Computed values

We ran DFT (PBEsol) on HfTi₂SiC₄ (P3m1) (+1.6% (0001) biaxial strain, out-of-plane dimension fixed) and found that its theoretical E_g is 0.69 eV. When Ba₂CrNbO₆ (Fm3̄m) is calculated with DFT-LDA (remark: not the ground state; doubtful: it includes the strain energy of another functional's geometry), the formation energy per atom is -3.20 eV per atom. We ran DFT (PBEsol) on NiCu₄ (I4/m) (using the PdCu₄ cell parameters) and found that its electronic DOS in a window of about ±0.2 eV centered on the Fermi energy is 0.465 states/eV per atom. When ordered Hf₀.₅Zr₀.₅GeO₄ (Cm) (using the HfTiGe₂O₈ cell parameters) is calculated with DFT (PBEsol) (remark: without LO-TO splitting), the ω_max(Γ) is 830 cm-1. When CaPd₂ (Imma) is calculated with r2SCAN meta-GGA, the average volume per atom is 20.1 Å^3/atom. When Si₂GeAl (Cm) (using the Si₂GeSn cell parameters) is calculated with DFT-LDA, the electronic DOS in a window of about ±0.2 eV centered on the Fermi energy is 0.376 states/eV per atom and the mean Fermi speed is 7.864 10⁵ m/s. When GaAl₆As₇ (R3m) is calculated with DFT-LDA, the effective mass of electrons is 0.11 mₑ. When PtRh₃ (Pmm2) (using the PtAu₃ cell parameters) is calculated with HSE06 hybrid DFT, the theoretical E_g is 0.00 eV. When CaPd₂PGe (I4mm) is calculated with HISS, the electronic DOS in a window of about ±0.2 eV centered on the Fermi energy is 0.323 states/eV per atom. When Li₂TlBiBr₆ (R3̄) is calculated with PET-OMat-S (machine-learned potential) (remark: without LO-TO splitting), the ω_max(Γ) is 227 cm-1. We ran MACE-MPA-0 (machine-learned potential) on Mg₃Ga (I4/mmm) and found that its lowest ω_opt(Γ) (< 0 if imaginary) is 116.9 cm-1. We ran DFT-LDA on Hg₄Mg₃Se₂Te₅ (R3m) (remark: doubtful: it includes the strain energy of another functional's geometry) and found that its formation energy per atom is -0.47 eV per atom. We ran optB88-vdW on VRh (P2/m) (under biaxial strain of +2% in the (001) plane) and found that its average volume per atom is 13.9 Å^3/atom. As measured, unstrained VRh (P4/mmm) has a volume of 13.58 Å³/atom (diffraction). When LaRh₂Si₂N (I4/mmm) (+4.5% (100) biaxial strain, out-of-plane dimension fixed) is calculated with PET-OMAD-S (machine-learned potential) (remark: without LO-TO splitting), the ω_max(Γ) is 774 cm-1. When Cs₃Bi₃Te₂SSe₃ (Cm) is calculated with DFT (PBEsol), the formation energy per atom is -0.72 eV per atom. We ran r2SCAN meta-GGA on Ba₂P (Pnnm) and found that its Voigt–Reuss–Hill shear modulus is 9.41 GPa, its Hill-averaged Young's modulus is 25.00 GPa, its Poisson's ratio from the Hill-averaged bulk and shear moduli is 0.329, its longitudinal sound speed in the polycrystalline material is 3.181 km s⁻¹, its transverse sound velocity v_t of the polycrystalline aggregate is 1.607 km s⁻¹ and its Θ_D (elastic) is 149.2 K. When ordered PdIn₀.₅Al₀.₅ (Fm3̄m) is calculated with r2SCAN meta-GGA, the D_calc is 9.267 g/cm^3, the average distance from each atom to its closest neighbor is 2.743 angstrom, the a is 6.335 angstrom and the closest interatomic contact involving palladium is 2.743 angstrom. When GaAt₃ (C2/m) is calculated with vdW-DF-cx (remark: doubtful: it includes the strain energy of another functional's geometry), the formation energy per atom is -0.40 eV per atom. We ran HSE03 on In₄LaY (F4̄3m) and found that its lowest ω_opt(Γ) (< 0 if imaginary) is 35.61 cm-1. We ran PET-OMAD-S (machine-learned potential) on Li₄SrSb₂ (R3̄m) (remark: without LO-TO splitting) and found that its ω_max(Γ) is 387 cm-1. When Cr₂RuIr₅ (I4/mmm) is calculated with TASK (remark: doubtful), the electronic DOS in a window of about ±0.4 eV centered on the Fermi energy is 0.736 states/eV per atom, the DOS spin polarization near E_F is 19.06 % and the largest single-site spin moment (m_max) is 3.061 Bohr magnetons. We ran SCAN0 on CuCNS (P6₃mc) and found that its theoretical E_g is 4.14 eV. In the lab, CuCNS (P63mc) shows a band gap of 3.6 eV. When SrYAgSe3 (Cmcm) is calculated with r2SCAN meta-GGA, the total (electronic + ionic) dielectric constant is 17.2. When dicalcium stannide (Fm3̄m) (using the Ca₂Ge cell parameters) is calculated with DFT (PBEsol), the lowest ω_opt(Γ) (< 0 if imaginary) is 181.3 cm-1. When c-Zr3N4 (I-43d) (-0.5% biaxial strain in the (110) plane) is calculated with PET-OMat-S (machine-learned potential), the average volume per atom is 11.1 Å^3/atom. In experiments on unstrained Zr3N4 (I-43d), the volume is 10.94 Å³/atom (diffraction). We ran MS2 on Sc₂RuCo (Fm3̄m) and found that its electronic DOS in a window of about ±0.2 eV centered on the Fermi energy is 0.537 states/eV per atom and its mean Fermi speed is 5.891 10⁵ m/s. We ran PET-OMat-S (machine-learned potential) on Y₄AsP₂Se (P2/m) (under biaxial strain of +0.75% in the (001) plane) and found that its strain energy E_s is 1.156 meV atom⁻¹ and its average in-plane normal stress (+ tensile, − compressive) is 1.041 GPa. When AgZn₂AlTe₄ (I4̄2m) is calculated with HISS (remark: without LO-TO splitting), the ω_max(Γ) is 324 cm-1. When ReMn₂Ga (Fm3̄m) is calculated with r2SCAN+rVV10 (remark: doubtful: the cells may be in different spin or electronic states, so their differences needn't come from the stated change), the formation energy per atom is 0.08 eV per atom. When Ca₂BN₂H (R3̄m) is calculated with r2SCAN meta-GGA (remark: doubtful), the harmonic mean of the directional hole effective masses is 5.940 mₑ. We ran HSE06 hybrid DFT on ordered Cs₀.₅K₀.₅H (R3m) (using the RbKH₂ cell parameters) and found that its theoretical minimum vertical band gap is 3.678 eV. We ran HSE06 hybrid DFT on CdAg₅ (P4/mmm) (remark: doubtful: it includes the strain energy of another functional's geometry) and found that its formation energy per atom is -0.02 eV per atom.